## Li2RaGeSe4 (space group I-42m), +1.6% biaxial strain in (001), no Poisson relaxation
r2SCAN results
remark: without LO-TO splitting
ω_max(Γ): 278 cm-1

## ordered Cd0.2Mg0.6Zn0.2S0.4Te0.6 (space group Cm)
r2SCAN results
electron effective mass m*: 0.20 m_0

## ordered Ta0.5Nb0.5Co2Al3 (space group I4/mmm), -1% equibiaxial strain in (100)
BEEF-vdW results
cell volume per atom: 13 Å^3/atom

## Si3Ge2Sn (space group I-4m2), uniaxial [001] strain of -1.2%
r2SCAN results
strain-induced change in total energy: 1.119 meV per atom
applied uniaxial stress (σ > 0 for tension): -1.239 GPa

## CdGaSn2 (space group P4/mmm)
PBEsol results
formation energy from the elements: 0.0 eV per atom

## ZnIr2Sn2 (space group P-3m1)
MACE-MPA-0 (machine-learned potential) results
G_VRH: 43.63 GPa
Young's modulus (Voigt–Reuss–Hill average): 118.0 GPa
C11: 170.3 GPa
C12: 102.6 GPa
C13: 103.5 GPa
C33: 257.4 GPa

## BaZnGa2Mg (space group I-4m2), at the lattice parameters of BaZnGa2Al
PBEsol results
ρ × λ parallel to the c axis: 13.81 10⁻¹⁶ Ω m²

## zinc blende gallium nitride (space group F-43m), +2.4% biaxial strain in (110), no Poisson relaxation
r2SCAN results
⟨dNN⟩: 1.971 Å
minimum distance from N to its nearest neighbors: 1.971 Å
longest N–neighbour distance in the first coordination sphere: 1.987 Å

## In2TeS4 (space group C2/m)
RS-DDH+SOC results
theoretical direct gap Eg,dir: 2.102 eV

## RuMn (space group R-3m)
r2SCAN results
remark: not the ground state; doubtful
ρ: 10.63 g/cm³
⟨dNN⟩: 2.495 Å
lattice parameter along the a axis: 2.601 Å
c: 24.97 Å
mean distance between the ruthenium site and the 12 closest atoms: 2.620 Å

## Y3Sc2InN6 (space group C2/m)
r2SCAN results
remark: doubtful
electron effective mass m*: 0.35 m_0

## BaCoNiP2 (space group I-4m2)
PBEsol+SOC results
magnetic moment per atom: 0.1 μB per atom

## SbInF6 (space group R-3)
PET-OMat-S (machine-learned potential) results
remark: without LO-TO splitting
ω_max(Γ): 516 cm-1

## Hf3NbGa2N2 (space group P3m1)
HSE06 results
theoretical band gap: 0.0 eV

## B2 AuZn (space group Pm-3m)
HSE06 results
formation energy from the elements: -0.3 eV per atom
observed: formation enthalpy = -46.1 kJ/mol, or -0.239 eV/atom (298 K)

## MnCo5Pd2 (space group I4/mmm)
r²SCAN+rVV10 results
formation energy from the elements: 0.0 eV per atom

## Cs2InP (space group Amm2)
revTPSS results
formation energy from the elements: -0.3 eV per atom

## TlSe-type InGaSe2 (space group I4/mcm)
LDA results
remark: without LO-TO splitting
ω_max(Γ): 276 cm-1

## Cr6Al2GaC3 (space group C2/m)
MACE-MPA-0 (machine-learned potential) results
formation energy from the elements: -0.2 eV per atom

## ScLu2AlO6 (space group C2/m)
r2SCAN results
electron effective mass m*: 0.61 m_0

## B5N4P (space group I-4)
r2SCAN results
harmonic mean of the directional hole effective masses: 0.542 m_0
G_VRH: 302.0 GPa
Young's modulus (Voigt–Reuss–Hill average): 684.5 GPa
C11: 679.3 GPa
C12: 104.2 GPa

## Ca3Te2Se (space group Immm)
PBEsol results
K0: 44 GPa

## RbMgAgTe2 (space group I-4m2)
PBEsol results
cell volume per atom: 31 Å^3/atom

## Sr2NiGe (space group R3m)
SevenNet-0 (machine-learned potential) results
cell volume per atom: 33 Å^3/atom

## KZn2BO3Cl2 (space group R32), +1.5% equibiaxial strain in (0001)
HSE06 results
theoretical direct gap Eg,dir: 5.861 eV
strain-induced change in total energy: 3.257 meV per atom
avg. in-plane stress (+ = tension): 1.647 GPa

## Cs3AuBr2 (space group I4/mmm)
PBEsol results
wavenumber of the lowest-lying optical phonon at the Brillouin zone centre (negative if imaginary): 17.02 cm-1
mean electronic dielectric constant ε∞: 3.070
directionally averaged long-wavelength refractive index: 1.752
extraordinary minus ordinary refractive index: -0.029

## Cd4BeTe5 (space group R3m)
PBEsol results
harmonic mean of the directional hole effective masses: 0.190 m_0

## NaFeS2 (space group C2/m)
MS0 results
remark: not the ground state; doubtful: it relaxed to a cell whose proportions differ from the given one's by over 8%
cell volume per atom: 19 Å^3/atom
observed: NaFeS2 (I222): volume = 22.84 Å³/atom (diffraction)

## NiBiTe (space group Pmn21)
PBEsol results
K0: 87 GPa

## Cu3Au-type MnNi3, uniaxial [110] strain of +2%
rVV10+SOC results
magnetic moment per atom: 1.2 μB per atom
observed: unstrained MnNi3 (Cu3Au type, Pm-3m): saturation moment per atom = 1.1 μB (0 K, ordered state)

## WIr2Ga (space group P4/mmm)
PBEsol results
wavenumber of the lowest-lying optical phonon at the Brillouin zone centre (negative if imaginary): 99.08 cm-1
ab-plane electron-phonon resistivity at 300 K: 10.92 uOhm cm
ρc (phonon-limited, 300 K): 9.632 uOhm cm
total EPC strength λ: 0.505
mean free path of electrons at 300 K: 13.22 nm

## calcium pyrovanadate (space group C2/m)
PET-OMat-S (machine-learned potential) results
cell volume per atom: 15 Å^3/atom